Calculated properties

argutite (germanium dioxide), external pressure of 4.5 GPa by PBEsol+U -> volume 9 Å³/atom [lab value: GeO2 (P42/mnm) at ambient pressure: volume = 9.21 Å³/atom (diffraction)]
vanadium pentasulfide [Cmmm], Cmmm starting structure by PET-OMat-S (machine-learned potential) -> volume 22 Å³/atom
ordered W0.5Mo0.5N [Cc] by GGA-PBEsol -> volume 10 Å³/atom
HfTiV2O8 [Cmm2] by AM05 -> volume 11 Å³/atom
Zr3TiO8 [I-42m] by PET-OMat-S (machine-learned potential) -> volume 11 Å³/atom
La4Rh3 [I-43d] by r²SCAN -> volume 26 Å³/atom [lab value: volume = 25.70 Å³/atom (diffraction)]
Re2W3S5Se5 [Cm] by PBE+D3(BJ) -> volume 19 Å³/atom
Ga2SiO5 [Pnnm], +1% (010) biaxial strain by SevenNet-l3i5+D3(BJ) (machine-learned potential) -> volume 12 Å³/atom
BaMoS3 [P6_3/mmc] by GGA-PBEsol -> volume 22 Å³/atom
CuPt-ordered InP0.5As0.5, +1% [0001] uniaxial strain by GFN1-xTB (tight binding) -> volume 27 Å³/atom
ordered Ge0.25Si0.75O2 [C2], -1% (001) biaxial strain by GGA-PBEsol -> volume 14 Å³/atom
rock-salt InN [Fm-3m] by WC -> volume 13 Å³/atom [lab value: InN (P63mc): volume = 15.39 Å³/atom (diffraction)]
AuCuIn2Sn4 [P-3m1], -0.8% biaxial strain in the (10-10) plane by GGA-PBEsol -> volume 24 Å³/atom
La2Ag2Ge3O10 [I4/mmm] by MACE-MPA-0+D3(BJ) (machine-learned potential) -> volume 12 Å³/atom
tantalum pentoxide [Pmmn], external pressure of 6 GPa by SevenNet-0 (machine-learned potential) -> volume 14 Å³/atom [lab value: Ta2O5 (Pmmm) at ambient pressure: volume = 12.73 Å³/atom (diffraction)]
CoPd3Cu2Sn6 [P-3m1] by r²SCAN -> volume 19 Å³/atom